DFT results

NiZn3Fe8O16 [Pmm2]; PBE+U; cell volume per atom: 11.1 A^3/atom
Ge2N2O [Cmc21, no. 36], +1.6% (001) biaxial strain; DFT (PBE); cell volume per atom: 14.8 A^3/atom; vs measured: unstrained Ge2N2O (Cmc21): volume = 13.68 Å³/atom (diffraction)
Si2CGe [R3m, no. 160]; DFT (PBE); cell volume per atom: 15.4 A^3/atom
1T-titanium diselenide [P-3m1, no. 164]; PBE+D3(BJ); cell volume per atom: 20.5 A^3/atom; vs measured: volume = 21.80 Å³/atom (diffraction)
Co2ZrSi2 [I4/mmm], -1.5% uniaxial strain along [001]; DFT (PBE); cell volume per atom: 13.5 A^3/atom
layered perovskite Na2La2Ti3O10, pressure: 2 GPa; PET-OMat-S (machine-learned potential); cell volume per atom: 12.5 A^3/atom; vs measured: Na2La2Ti3O10 (I4/mmm) at ambient pressure: volume = 12.36 Å³/atom (diffraction)
bcc iron, starting from orthorhombic Fmmm; MEAM (force field); cell volume per atom: 11.7 A^3/atom; vs measured: volume = 11.77 Å³/atom (300 K, diffraction)
Hg2GeSe4 [I-4]; DFT-LDA; cell volume per atom: 25.2 A^3/atom; vs measured: volume = 25.93 Å³/atom (diffraction)
Ti2GaSeS2 [C2], +1.2% uniaxial strain along [010]; DFT (PBE); cell volume per atom: 17.6 A^3/atom
TiVGe4 [F222, no. 22]; DFT (PBEsol); cell volume per atom: 14.9 A^3/atom
TaMoS3Se [P3m1, no. 156], +3% (0001) biaxial strain; PBE+D3(BJ); cell volume per atom: 19.6 A^3/atom
Ag5CuSn6 [P-3m1], -1.5% biaxial strain in the (0001) plane; CHGNet 0.3.0 (machine-learned potential); cell volume per atom: 22.9 A^3/atom
ordered Pd2Ge0.5Si0.5 [P-6, no. 174], -2.25% (0001) biaxial strain; DFT (PBE); cell volume per atom: 14.8 A^3/atom
InHfZr3AlN2 [P3m1]; DFT (PBEsol); cell volume per atom: 16.4 A^3/atom
Hf2PtNiSi2 [P21/m, no. 11]; MACE-MPA-0 (machine-learned potential); cell volume per atom: 15.6 A^3/atom
SmNi10Si2 [P4/nmm, no. 129]; DFT (PBE); cell volume per atom: 12.1 A^3/atom
KYZr2O6 [Amm2, no. 38]; MACE-MPA-0+D3(BJ) (machine-learned potential); cell volume per atom: 14.4 A^3/atom
Mn2TiVO6 [P-1]; PBE+U; cell volume per atom: 10.5 A^3/atom
HfNbC2 [P4/mmm, no. 123], +1.5% (001) biaxial strain; DFT (PBEsol); cell volume per atom: 11.9 A^3/atom
ordered Hf0.25Zr0.25Ti0.5O2 [Cmm2, no. 35]; DFT (PBE); cell volume per atom: 11.8 A^3/atom
CaMg2Sb2 [P-3m1, no. 164]; MACE-MPA-0+D3(BJ) (machine-learned potential); cell volume per atom: 27.5 A^3/atom; vs measured: volume = 28.51 Å³/atom (diffraction)
Mo3Ru3Co [R3m, no. 160], +3% (0001) biaxial strain; DFT (PBEsol); cell volume per atom: 14.4 A^3/atom
VHfTaC3 [P-3m1, no. 164], ordered P-3m1 structure with 33% unlike-atom pairs; DFT (PBE); cell volume per atom: 11.0 A^3/atom
ordered Mn2Ga0.5Al0.5B2 [C2/m, no. 12], +1.5% (010) biaxial strain; CHGNet 0.3.0 (machine-learned potential); cell volume per atom: 9.5 A^3/atom